formula; space group; system; theory; remark; result; measured
ordered MgGe0.5Si0.5N2; P21; Ga substituting for Si, substituted fraction x = 1/4; HSE06; -; "computed largest energy gap near the Fermi level 3.975 eV; computed HOMO-LUMO gap 0.220 eV; total spin magnetic moment of the cell 0.999 μ_B; largest local magnetic moment (spin contribution) 0.322 μ_B"; -
ordered ZnS0.5Se0.5; P3m1; -; r²SCAN; -; "computed largest energy gap near the Fermi level 2.086 eV; computed HOMO-LUMO gap 2.086 eV"; -
ordered Sn0.75Si0.25O2; Cmmm; -; HSE06@PBE; -; "computed largest energy gap near the Fermi level 3.104 eV; computed HOMO-LUMO gap 3.104 eV"; -
ordered Sn0.5GeSi1.5N4; Pm; Al substituting for Si (site 1 of 3), substituted fraction x = 1/6; GGA-PBE; doubtful: the moment doesn't fit the electron count, so bands are partly filled on this k-mesh; "computed largest energy gap near the Fermi level 2.184 eV; computed HOMO-LUMO gap 0.000 eV"; -
Al3PAs2; Imm2; -; rev-vdW-DF2; -; "computed largest energy gap near the Fermi level 1.424 eV; computed HOMO-LUMO gap 1.424 eV"; -
ordered W0.5Mo0.5S2; P-6m2; Sb substituting for Mo, substituted fraction x = 1/4; r²SCAN+D3(BJ); doubtful; computed largest energy gap near the Fermi level 0.274 eV; undoped W0.5Mo0.5S2 (alloy, P63/mmc): band gap = 1.4 eV (photoluminescence at ambient conditions)
ordered W0.5Mo0.5Te2; P-6m2; -; GGA-PBEsol; -; "computed largest energy gap near the Fermi level 0.699 eV; computed HOMO-LUMO gap 0.699 eV"; -
ordered Rb0.5K0.5Br0.5I0.5; P4/mmm; -; B3LYP; -; "computed largest energy gap near the Fermi level 5.381 eV; computed HOMO-LUMO gap 5.381 eV"; -
chalcopyrite silver aluminum sulfide; -; Ge substituting for Al, substituted fraction x = 1/8; r²SCAN; -; "computed largest energy gap near the Fermi level 1.074 eV; computed HOMO-LUMO gap 0.077 eV"; undoped AgAlS2 (chalcopyrite, I-42d): band gap = 3.13 eV
Sc5InN6; P-3m1; neutral vacancy on the Sc sublattice (site 3 of 3), 48-atom supercell; LDA; doubtful: the moment doesn't fit the electron count, so bands are partly filled on this k-mesh; "computed largest energy gap near the Fermi level 0.589 eV; computed HOMO-LUMO gap 0.000 eV"; -
ordered SnS1.4Se0.6; P3m1; As substituting for S (site 6 of 7), dopant: As, 4.76%; PBE+D3(BJ); -; "computed largest energy gap near the Fermi level 0.290 eV; computed HOMO-LUMO gap 0.000 eV"; undoped SnS1.4Se0.6 (alloy, P-3m1): band gap = 1.65 eV (300 K, optical absorption)
calcite-type scandium borate; -; -; vdW-DF-C09; -; "computed largest energy gap near the Fermi level 4.125 eV; computed HOMO-LUMO gap 4.125 eV"; -
cuprite (cuprous oxide); -; neutral vacancy on the O sublattice, 24-atom supercell; r²SCAN+D3(BJ); -; "computed largest energy gap near the Fermi level 1.174 eV; computed HOMO-LUMO gap 1.174 eV"; undoped Cu2O (Pn-3m): band gap = 2.1 eV (298 K)
SrI2 (strontium iodide); Pnma; Br substituting for I (3-fold site), substituted fraction x = 1/16; LDA; -; "computed largest energy gap near the Fermi level 3.803 eV; computed HOMO-LUMO gap 3.803 eV"; -
Ta3NbO10; Amm2; -; HSEsol; -; "computed largest energy gap near the Fermi level 4.108 eV; computed HOMO-LUMO gap 4.108 eV"; -
ordered Ge0.7Si0.3; Cm; neutral interstitial Li atom, 30-atom supercell; GGA-PBE; -; "computed largest energy gap near the Fermi level 0.449 eV; computed HOMO-LUMO gap 0.000 eV"; -
Ga2S2Te; I41md; neutral Ga-on-Te antisite, 30-atom cell; HSE06@PBE; -; "computed largest energy gap near the Fermi level 0.745 eV; computed HOMO-LUMO gap 0.745 eV; total spin magnetic moment of the cell 0.999 μ_B; largest local magnetic moment (spin contribution) 0.189 μ_B"; -
WS2 (tungsten disulfide); -; atomically thin sheet; WC; -; "computed largest energy gap near the Fermi level 1.917 eV; computed HOMO-LUMO gap 1.917 eV"; -
SnSi3C4; P-43m; Ga substituting for Sn, 1 in 8; HSE06+D3(BJ); -; "computed largest energy gap near the Fermi level 2.110 eV; computed HOMO-LUMO gap 0.056 eV; largest local magnetic moment (spin contribution) 0.045 μ_B"; -
GeSi4; Cm; -; GGA-PBE; -; "computed largest energy gap near the Fermi level 0.668 eV; computed HOMO-LUMO gap 0.668 eV"; Si0.8Ge0.2 (alloy, amorphous): optical gap = 1.62 eV (film, hydrogenated (a-Si1-xGex:H), glow discharge)
ordered Ge0.5Si2.5N4; Pm; -; WC; -; "computed largest energy gap near the Fermi level 4.019 eV; computed HOMO-LUMO gap 4.019 eV"; -
ZnCdIn4O8; I-4m2; Sn substituting for In, 1 in 8; GGA-PBEsol; -; "computed largest energy gap near the Fermi level 0.855 eV; computed HOMO-LUMO gap 0.000 eV"; -
ordered Ga0.2Al0.8As; Cm; Cd substituting for Al (site 1 of 4), dopant: Cd, 25%; r²SCAN; -; "computed largest energy gap near the Fermi level 1.411 eV; computed HOMO-LUMO gap 0.000 eV"; -
La2Si3O9; P63/m; -; HSE06@PBE; -; "computed largest energy gap near the Fermi level 6.812 eV; computed HOMO-LUMO gap 6.812 eV"; -
cubic zirconia; -; -; HSE06@PBE; -; "computed largest energy gap near the Fermi level 5.332 eV; computed HOMO-LUMO gap 5.332 eV"; band gap = 5.8 eV (cubic fluorite, indirect)
ordered Li0.5Na0.5AgO; C2/c; -; PBE0; -; "computed largest energy gap near the Fermi level 2.874 eV; computed HOMO-LUMO gap 2.874 eV"; -
Ge3N4 (germanium nitride); I-43d; Ga substituting for Ge, substituted fraction x = 1/12; GGA-PBE; -; "computed largest energy gap near the Fermi level 1.483 eV; computed HOMO-LUMO gap 0.000 eV"; -
w-BN; P63mc; Si substituting for B, 1 in 24; GGA-PBEsol; -; "computed largest energy gap near the Fermi level 4.539 eV; computed HOMO-LUMO gap 0.000 eV"; undoped BN (hexagonal, P63/mmc): band gap = 6.4 eV (approximate)
BAlP2; P-4m2; Zn substituting for Al, substituted fraction x = 1/8; PBE+D3; -; "computed largest energy gap near the Fermi level 0.476 eV; computed HOMO-LUMO gap 0.000 eV"; -
ordered CuIn0.5Al0.5O2; P-3m1; -; LDA; -; "computed largest energy gap near the Fermi level 0.698 eV; computed HOMO-LUMO gap 0.698 eV"; -
ordered Al0.75In0.25P0.5Sb0.5; P1; neutral P-on-Sb antisite defect (next to 4 Al), 32-atom supercell; GGA-PBEsol; -; "computed largest energy gap near the Fermi level 0.889 eV; computed HOMO-LUMO gap 0.889 eV"; -
ordered CuGa0.5Al0.5O2; C2/m; neutral vacancy on the Al sublattice, +2.4% biaxial strain in the (10-10) plane, 32-atom supercell; LDA+U; -; "computed largest energy gap near the Fermi level 0.719 eV; computed HOMO-LUMO gap 0.000 eV"; undoped CuGa0.5Al0.5O2 (alloy, R-3m): band gap = 2.84 eV (optical absorption)